DFT results

| formula | space group | case | experiment | method | volume [Å³ per atom] |
|---|---|---|---|---|---|
| cubic OSZr | P213, no. 198 | ε_biax = +1.5% in the (001) plane | unstrained OSZr (P213): volume = 15.40 Å³/atom (diffraction) | PET-OMAD-S (machine-learned potential) | 15.4 |
| CdZn2S3 | Imm2 | - | - | GGA-PBEsol | 21.2 |
| Ni2In-type Cu2In | - | - | - | WC | 14.8 |
| orthorhombic N3Nb2Zr | Immm, no. 71 | ε_biax = -2% in the (001) plane | - | r2SCAN meta-GGA | 11.0 |